[MACE-MPA-0 (machine-learned potential)] MnP-type nickel monosilicide: mean atomic volume = 12.1 Å^3/atom; vs observed: volume = 12.10 Å³/atom (diffraction)